Calculated properties

[DFT-r2SCAN] Au3Ag2In3 (space group C2/m): lattice parameter along the a axis = 9.285 angstrom, b-axis lattice constant = 3.734 angstrom, c-axis length = 9.377 angstrom
[DFT-PBEsol] Cu5Al, (10-10) film, about 8 Å thick ({11-20} on the underlying hexagonal axes): lattice parameter along the a axis = 4.165 angstrom, b-axis lattice constant = 4.418 angstrom, ⟨dNN⟩ = 2.467 angstrom, geometric thickness (center to center of the outermost atoms) = 6.195 angstrom
[DFT-r2SCAN] CaH2PbO2Br2 (space group Cm): lattice parameter along the a axis = 11.49 angstrom, b-axis lattice constant = 3.939 angstrom, c-axis length = 7.368 angstrom
[DFT-r2SCAN] BaCu2O2 (space group I41/amd), P(O) center, 1 in every 12 substituted: lattice parameter along the a axis = 5.791 angstrom, c-axis length = 10.23 angstrom, average distance from the dopant site to its 2 nearest neighbors = 2.103 angstrom, lattice volume change on a per-atom basis = 4.154 %
[DFT-r2SCAN] A-type Y2O3, Cd(Y) center, 1 in every 18 substituted: lattice parameter along the a axis = 3.664 angstrom, c-axis length = 5.850 angstrom, average distance from the dopant site to its 7 nearest neighbors = 2.530 angstrom, lattice volume change on a per-atom basis = 0.516 %
[DFT-r2SCAN] L12 VPd3: lattice parameter along the a axis = 3.880 angstrom, calculated density = 10.53 g cm⁻³, ⟨dNN⟩ = 2.744 angstrom, average distance from Pd to its 12 nearest neighbors = 2.744 angstrom
[DFT-r2SCAN] Sr3YPt8 (space group Cm): lattice parameter along the a axis = 9.538 angstrom, b-axis lattice constant = 5.507 angstrom, c-axis length = 9.502 angstrom
[r2SCAN+D3(BJ)] Ta3WS6Se2 (space group Imm2): lattice parameter along the a axis = 3.317 angstrom, b-axis lattice constant = 24.62 angstrom, c-axis length = 5.741 angstrom
[DFT-r2SCAN] NbPd3Zn2 (space group P4/mmm): lattice parameter along the a axis = 2.865 angstrom, c-axis length = 10.70 angstrom
[r2SCAN+D3(BJ)] laitakarite (Bi4Se3), Na(Bi) center (6-fold site), 1 in every 16 substituted: lattice parameter along the a axis = 4.220 angstrom, c-axis length = 41.01 angstrom, average distance from the dopant site to its 6 nearest neighbors = 3.000 angstrom, lattice volume change on a per-atom basis = -1.537 %
[DFT-HSE06] Ba2SrS3 (space group P-3m1): lattice parameter along the a axis = 4.441 angstrom, c-axis length = 10.90 angstrom, calculated density = 4.089 g cm⁻³, ⟨dNN⟩ = 3.125 angstrom, closest atom–atom distance = 3.071 angstrom
[DFT-r2SCAN] HgZn6Te7 (space group P1): lattice parameter along the a axis = 4.363 angstrom, b-axis lattice constant = 7.560 angstrom, c-axis length = 13.12 angstrom
[DFT-r2SCAN] Sr2MgGa3Sn4 (space group C222), Zn substituting for Sn (site 1 of 3), 1 in 12: lattice parameter along the a axis = 6.919 angstrom, b-axis lattice constant = 6.893 angstrom, c-axis length = 11.02 angstrom, average distance from the dopant site to its 4 nearest neighbors = 2.581 angstrom, lattice volume change on a per-atom basis = -2.089 %
[DFT-r2SCAN] Au7Al5 (space group C2/m), Tl substituting for Al (12-fold site), 1 in 15: lattice parameter along the a axis = 13.21 angstrom, b-axis lattice constant = 3.395 angstrom, c-axis length = 10.95 angstrom, average distance from the dopant site to its 12 nearest neighbors = 3.064 angstrom, lattice volume change on a per-atom basis = 3.483 %
[DFT-r2SCAN] L12 Fe3Ni: lattice parameter along the a axis = 3.597 angstrom
[DFT-r2SCAN] SrLaGa2 (space group P-1): lattice parameter along the a axis = 4.365 angstrom, b-axis lattice constant = 6.353 angstrom, c-axis length = 9.098 angstrom
[DFT-r2SCAN] Sc4AuGa3 (space group Pmm2): lattice parameter along the a axis = 3.626 angstrom, b-axis lattice constant = 4.154 angstrom, c-axis length = 10.49 angstrom
[DFT-r2SCAN] SrPt2Zn4 (space group P42/mnm): lattice parameter along the a axis = 7.721 angstrom, c-axis length = 4.146 angstrom
[DFT-r2SCAN] Ba3Sn8Bi (space group P3m1), Pb(Sn) center (next to 6 Sn), with 12.5% lead: lattice parameter along the a axis = 6.527 angstrom, c-axis length = 10.87 angstrom, average distance from the dopant site to its 6 nearest neighbors = 3.310 angstrom, lattice volume change on a per-atom basis = 1.556 %
[DFT-r2SCAN] PbS2 (space group Pa-3): lattice parameter along the a axis = 6.927 angstrom
[HSE06+D3] YOCl (space group R-3m), N(O) center, 1 in every 8 substituted: lattice parameter along the a axis = 3.792 angstrom, c-axis length = 28.34 angstrom, average distance from the dopant site to its 4 nearest neighbors = 2.305 angstrom, lattice volume change on a per-atom basis = 0.755 %
[DFT-r2SCAN] MgCd4S5 (space group I-4m2), P(S) center (site 2 of 3), 1 in every 15 substituted: lattice parameter along the a axis = 4.104 angstrom, c-axis length = 29.50 angstrom, average distance from the dopant site to its 4 nearest neighbors = 2.510 angstrom, lattice volume change on a per-atom basis = 0.097 %
[r2SCAN+D3(BJ)] PoSbI (space group C2/m), Te(I) center, 1 in every 12 substituted: lattice parameter along the a axis = 13.93 angstrom, b-axis lattice constant = 4.343 angstrom, c-axis length = 9.412 angstrom, average distance from the dopant site to its 2 nearest neighbors = 2.908 angstrom, lattice volume change on a per-atom basis = -0.632 %
[DFT-PBEsol] NbS (space group P-6m2): lattice parameter along the a axis = 3.265 angstrom, c-axis length = 3.286 angstrom; vs experiment: a = 3.32, c = 3.23 Å (WC type, S-poor, in equilibrium with Nb, X-ray powder diffraction)
[DFT-r2SCAN] La2IrGe3 (space group P6/mmm), Ru substituting for Ir, 1 in 4: lattice parameter along the a axis = 8.555 angstrom, c-axis length = 4.345 angstrom, average distance from the dopant site to its 3 nearest neighbors = 2.422 angstrom, lattice volume change on a per-atom basis = -0.039 %
[DFT-HSE06] BaO3 (space group Aea2): lattice parameter along the a axis = 6.028 angstrom, b-axis lattice constant = 7.054 angstrom, c-axis length = 6.397 angstrom, calculated density = 4.526 g cm⁻³, ⟨dNN⟩ = 1.739 angstrom, closest atom–atom distance = 1.425 angstrom
[DFT-r2SCAN] CdGa13N4P10 (space group C2): lattice parameter along the a axis = 5.190 angstrom, b-axis lattice constant = 36.66 angstrom, c-axis length = 5.190 angstrom
[DFT-r2SCAN] ZrTaCSn (space group P-3m1), N(C) center (next to 6 Zr), 1 in every 8 substituted: lattice parameter along the a axis = 3.311 angstrom, c-axis length = 14.11 angstrom, average distance from the dopant site to its 6 nearest neighbors = 2.290 angstrom, lattice volume change on a per-atom basis = -0.598 %
[DFT-r2SCAN] IrO2 (space group Pa-3), Br(O) center, with 12.5% bromine: lattice parameter along the a axis = 5.077 angstrom, average distance from the dopant site to its 3 nearest neighbors = 2.271 angstrom, lattice volume change on a per-atom basis = 12.24 %
[DFT-PBEsol] Ti2TaBi, (110) film, thickness ≈ 12 Å: lattice parameter along the a axis = 4.909 angstrom, b-axis lattice constant = 6.093 angstrom, ⟨dNN⟩ = 2.777 angstrom, geometric thickness (center to center of the outermost atoms) = 10.71 angstrom
[DFT-r2SCAN] CaScAsO (space group Pmma): lattice parameter along the a axis = 6.121 angstrom, b-axis lattice constant = 4.042 angstrom, c-axis length = 6.671 angstrom
[DFT-r2SCAN] Ag6SiSO8 (space group I41/amd): lattice parameter along the a axis = 6.926 angstrom, c-axis length = 18.06 angstrom, calculated density = 6.405 g cm⁻³, ⟨dNN⟩ = 1.827 angstrom, average distance from Si to its 4 nearest neighbors = 1.645 angstrom; vs experiment: a = 7.06, c = 17.66 Å (diffraction)